Computed values

Nb5Li2K3O15 in P4/mbm, no. 127 ((110) in-plane biaxial strain of +3%) was studied in PET-OMat-S+D3(BJ) (machine-learned potential), where its volume per atom equals 13.7 Å3/atom.
Within DFT-LDA, Zn2In2O5 in P-3m1, no. 164 is found to have a volume per atom of 11.4 Å3/atom.
C6H12O6Re2S2 in P-1 was studied in rVV10, where its volume per atom equals 11.0 Å3/atom. Experiment gives it a volume of 11.32 Å³/atom (173 K, diffraction).
Within PET-OMat-S (machine-learned potential), AlGaFe in I4mm, no. 107 (at a pressure of 4 GPa) is found to have a volume per atom of 12.6 Å3/atom.
Within OFR2, B20 CoSi in P213 (+2% uniaxial strain along [111]) is found to have a volume per atom of 10.6 Å3/atom.
Zn4Pt5Co in P4/mmm, no. 123 ((001) in-plane biaxial strain of -0.5%) was studied in DFT (PBEsol), where its volume per atom equals 13.7 Å3/atom.
calcium metaantimonate in P4/mmm, no. 123 was studied in HSE06 hybrid DFT, where its volume per atom equals 13.1 Å3/atom. Measurements on CaSb2O6 (P-31m) find a volume of 13.27 Å³/atom (294 K, diffraction).
Bi2Y2Te3S3 in Pm was studied in HSE06+D3, where its volume per atom equals 30.2 Å3/atom.
Within WC, ZnIrBa2O6 in Fm-3m, no. 225 is found to have a volume per atom of 13.1 Å3/atom.
Within rVV10, Sc2SeTe2 in R-3m, no. 166 ((0001) in-plane biaxial strain of +0.8%) is found to have a volume per atom of 28.4 Å3/atom.
Sn2MgI6 in C2/m, no. 12 was studied in r2SCAN+rVV10, where its volume per atom equals 39.1 Å3/atom.
Within r2SCAN meta-GGA, FeHf3 in Cmcm, no. 63 is found to have a volume per atom of 19.0 Å3/atom.
Within r2SCAN+D3(BJ), C4H5BrClN3 in P-1, no. 2 is found to have a volume per atom of 11.8 Å3/atom. When it is measured, the volume is 11.97 Å³/atom (158 K, diffraction).
Within HSE06 hybrid DFT, Li2Lu2Pd2SnSi in R3m is found to have a volume per atom of 17.1 Å3/atom.
Within MACE-MPA-0 (machine-learned potential), SnZrSc6O2 in Cm, no. 8 is found to have a volume per atom of 18.7 Å3/atom.
HfTaO4 in P4/nmm (at 5 GPa) was studied in CHGNet 0.3.0 (machine-learned potential), where its volume per atom equals 10.5 Å3/atom.